Hf3CdN (Cmcm) / r2SCAN / total magnetic moment per atom: 0.0 Bohr magnetons per atom
Rh2ZrSi (Pnma) / r2SCAN / average volume per atom: 15 Å³ per atom
zinc orthotitanate (P4322) / HSE06 / static k value: 21; vs lab value: Zn2TiO4 (alloy, Fd-3m): static permittivity = 20 (dielectric resonator)
CoLaGe (P4/nmm) / Meep, on r²SCAN / extinction ratio of the wire-grid polariser at a wavelength of 193 nm: 18.0 dB / 193 nm transmittance as a wire-grid polarizer: 28 %
Mo2Cu3O9 (Pnma) / r²SCAN+U with independent particles and r²SCAN+U's gap, at long wavelengths / static birefringence Δn (IPA): 0.058 / independent-particle refractive index in the long-wavelength limit: 2.18
Pt3CoO6 (Cmmm) / PBEsol+DMFT at 600 K with no U on the anions / photon energy at α = 5 × 10⁴ cm⁻¹ for an insulator in DMFT: 0.9 eV / absorption coefficient at a wavelength of 633 nm from dynamical mean-field theory: 20.0 per μm / 633 nm optical reflectivity within DMFT: 36 % / paramagnetic-phase gap from DMFT optics: 0.5 eV / DMFT-calculated solar absorptivity of the insulator at a film thickness of 200 nm: 83 %
(0001)-oriented Ir3Ni2Tb surface (P6/mmm), non-spin-polarized / r2SCAN / surface energy: 2.5 J m-2
Pd3Te4 (C2/m) / r²SCAN+rVV10 / bulk modulus K: 85 GPa
GaGeO3 (P-31m) / Meep, on r²SCAN with the gap of HSE06 / wire grid polariser extinction ratio (ER) at 193 nm: 12.2 dB / transmittance of the wire-grid polarizer at 193 nm: 50 %
Sm4O4Se3 (Amm2) / r²SCAN+rVV10 / crystal density: 7.19 g cm⁻³ / energy relative to competing phases: -15 meV atom⁻¹; vs lab value: Sm4O4Se3 (phase not stated): density = 7.22 g/cm³ (X-ray density)
Cu2SrGeSe4 (Ama2) / Boltzmann equation in r²SCAN / coherence fraction κC/(κP + κC) at room temperature from r2SCAN BTE calculations: 15.03 % / anisotropy factor κ_lat(max)/κ_lat(min) at room temperature from the BTE with the r2SCAN meta-GGA: 1.48 / lattice contribution to the thermal conductivity along the least conducting axis at room temperature, calculated by solving the BTE with the r²SCAN functional: 1.00 W m⁻¹ K⁻¹ / average phonon linewidth-to-frequency ratio at room temperature from the Boltzmann transport equation with r2SCAN: 4.41 % / κl,avg (300 K, phonon BTE, r2SCAN): 1.31 W m⁻¹ K⁻¹
CdMg2S3 (P-3m1) / the Bethe-Salpeter equation (on r²SCAN's bands) / BSE binding energy of the lowest singlet exciton: 0.222 eV / offset above S1 of the lowest singlet exciton that is not optically dark: 99 meV / exciton singlet–triplet splitting: 35.2 meV
red lead (Pbam) / HSE06 / calculated band-gap energy: 2.0 eV; vs lab value: Pb3O4 (red lead, P42/mbc): band gap = 2.14 eV
Cu3V2O8 (P-1) / r²SCAN+U / G-modulus: 50 GPa / Young's modulus: 128 GPa
Ti5Te4 (I4/m), non-spin-polarized / r²SCAN+rVV10 / bulk modulus K: 75 GPa
NiLuSi2 (Cmcm) / r2SCAN / average volume per atom: 15 Å³ per atom
chalcopyrite zinc silicon arsenide / DD-RSH-CAM with spin-orbit coupling / calculated band-gap energy: 1.7 eV; vs lab value: band gap = 1.7 eV (chalcopyrite, 298 K)
GaZn2AgS4 (I-42m) / HSEsol / average volume per atom: 20 Å³ per atom
SnIn5Sb3Te (P1) / HSE06 / total magnetic moment per atom: 0.0 Bohr magnetons per atom
V12Ge3Sb (Pmmm) / r2SCAN / calculated band-gap energy: 0.0 eV
(10-13)-oriented TiLuB4 surface (P6/mmm) / r2SCAN / surface energy: 3.0 J m-2
La4SbTe2 (I-42d) / r²SCAN+rVV10 / average volume per atom: 32 Å³ per atom
inverse Heusler CoFe2Si / r²SCAN+DMFT at 600 K with a fixed double counting / relative change in resistivity for a tenfold reduction in the assumed scattering rate: 3 % / paramagnetic-state power factor at 600 K from dynamical mean-field theory: 5.4 μW/(cm K²) / paramagnetic DMFT electronic thermal conductivity at 600 K: 8.6 W m⁻¹ K⁻¹
ZrHf2O (Cc) / r²SCAN+rVV10 / total magnetic moment per atom: 0.0 Bohr magnetons per atom